Calculations on Cd₄MgSe₅ (I-4, #82) with PET-OMAD-S (machine-learned potential) yield a volume of 27.7 Å³ per atom.
With rev-vdW-DF2, we obtain for S₈VW₃ (P-6m2, #187) (using the W₃VSe₈ cell parameters) a density of states within about 0.4 eV of the Fermi level of 0.160 states/eV per atom, a spin polarisation near the Fermi level of -32.58 % and a largest spin moment on one atom of 0.799 μB.
Calculations on Hg2SSe (P3m1) with PET-MAD-S 1.6 (machine-learned potential) yield a formation energy of -0.23 eV per atom.
Calculations on Mo₃NbTi₂ (R-3m, #166) with DFT-PBEsol yield a volume of 16.9 Å³ per atom.
With DFT (r2SCAN), we obtain for rock-salt YS (Fm-3m) a lattice constant a of 5.524 Å, a density of 4.768 g/cm³ and a mean distance to the nearest neighbour of 2.762 Å. Experimentally, it has a = 5.49 Å and a density of 4.95 g/cm³ (cubic, theoretical density).
Calculations on Mn2Se3 (R-3c) with DFT (r2SCAN) yield a volume of 20.5 Å³ per atom.
Calculations on AuPS₂ (Pm, #6) with r²SCAN+D3(BJ) yield a lattice constant a of 5.297 Å, a lattice constant b of 3.216 Å, a lattice constant c of 5.521 Å, a density of 5.565 g/cm³, a mean distance to the nearest neighbour of 2.103 Å and a β of the conventional cell of 112.1 °.
With TM, we obtain for Cd2Zn3Se3Te2 (R3m) (remark: doubtful: it includes the strain energy of another functional's geometry) a formation energy of -0.43 eV per atom.
Calculations on BaGeLi₂SSe₃ (P1, #1) with DFT (r2SCAN) yield a calculated band gap of 1.91 eV.
Calculations on zinc tin antimonide (ZnSnSb₂) (I-42d, #122) (-3% biaxial (110) strain at constant perpendicular cell length) with hybrid DFT (HSE06) yield a calculated band gap of 0.63 eV. In the lab, unstrained ZnSnSb2 (I-42d) shows a band gap of 0.4 eV.
Calculations on Al₃In₃P₅Sb (P3m1, #156) (biaxially strained by +1.5% in the (10-10) plane) with MACE-MPA-0 (machine-learned potential) yield a volume of 25.1 Å³ per atom.
With rVV10, we obtain for ReS₆Se₂Ta₃ (Imm2, #44) (biaxially strained by +3% in the (010) plane) a volume of 21.0 Å³ per atom.
Calculations on Cd₄MgSeTe₄ (R3m, #160) with PET-OMat-S+D3(BJ) (machine-learned potential) yield a formation energy of -0.47 eV per atom.
Calculations on C₇H₈O₂Te (P-1, #2) with rVV10 (remark: without LO-TO splitting) yield a highest zone-center phonon of 3146 cm⁻¹.
Calculations on RbReO3Cl (P21/m) with DFT (LDA) yield a density of states within about 0.4 eV of the Fermi level of 0.317 states/eV per atom and a largest spin moment on one atom of 0.000 μB.
Calculations on AlBi₂GaN₅Sc (Cm, #8) with DFT-PBEsol yield a volume of 14.6 Å³ per atom.